r²SCAN gives Hg substituting for In (site 2 of 3) in a sheet of AlIn3Se4 (1 in 9) a lattice constant a of 5.727 Å, a lattice constant b of 8.002 Å, a height between the outermost atoms of 3.465 Å, a mean distance from the doped site to its 4 nearest neighbours of 2.773 Å and a change in area per atom of -0.324 %.
rev-vdW-DF2 predicts that a two-dimensional structure of orthorhombic GeSe (layer count 1) has an ionization energy of 4.67 eV. Experimentally, GeSe (orthorhombic (GeS-type, Pnma)) has an ionisation energy of 5.47 eV (photoemission).
r²SCAN gives the rubidium platinum chloride Rb₂PtCl₄ (P4/mmm) a calculated widest gap near the Fermi level of 2.230 eV and a calculated gap between filled and empty levels of 2.230 eV.
WC gives the (001) surface of HfGeO4 (P2/c) (7.4 Å film) an ionization energy of 5.53 eV.
PBEsol predicts that tin substituting for antimony in AlInPSb (R3m) (sublattice concentration 1/7) has a lattice constant a of 4.174 Å, a lattice constant c of 21.32 Å, a mean distance from the doped site to its 4 nearest neighbours of 2.676 Å and a change in volume per atom of -0.577 %.
PBEsol gives the (001) surface of MnP-type RhGe (12.9 Å thick film) a surface energy of 1.80 J/m².
PBE gives the (111) surface of vacancy-ordered double perovskite SnCs₂Cl₆ (12.4 Å thick film) an ionization energy of 6.85 eV.
r²SCAN predicts that ReW2MoO12 (P4mm) (remark: doubtful: it includes the strain energy of another functional's geometry) has a formation energy of -2.06 eV per atom.
RPBE+D3 gives the (101̄0) surface of wurtzite MgSe (7.3 Å thick film) an ionization energy of 6.35 eV.
PBEsol gives SiGeC14 (Imm2) an electron effective mass of 0.63 electron masses.
vdW-DF-cx gives the (112̄0) surface of anti-NiAs-type NbN (9.0 Å thick film) a work function of 3.71 eV. In experiments on NbN (phase not stated), the work function is 3.92 eV.
PBE predicts that the Fe-Co compound FeCo₂ (P3̄m1) has a lattice constant a of 2.514 Å, a lattice constant c of 6.195 Å, a density of 8.507 g/cm³, a mean distance to the nearest neighbour of 2.487 Å and a shortest distance between two atoms of 2.474 Å.
PET-OMat-S (machine-learned potential) gives the Pd-Pt-Au-Ag compound Pd₂PtAu₂Ag (Amm2) a formation energy of -0.05 eV per atom.
PBEsol gives cubic perovskite BiKO₃ (Pm3̄m) a density of states within about 0.4 eV of the Fermi level of 0.276 states/eV per atom, a shear modulus (Hill average) of 71.65 GPa, a Young's modulus (Hill average) of 175.1 GPa, an elastic constant C12 of 28.19 GPa, an elastic constant C44 of 51.72 GPa and a transverse speed of sound in a polycrystal of 3.300 km/s.
MACE-MPA-0 (machine-learned potential) gives the (110) surface of inverse Heusler Mn2CoAl (F-43m) (6.0 Å film) a surface energy of 2.03 J/m².
rSCAN predicts that the (100) surface of gamma-TaNO (12.4 Å thick film) (remark: doubtful: it includes the strain energy of another functional's geometry) has a surface energy of 1.10 J/m².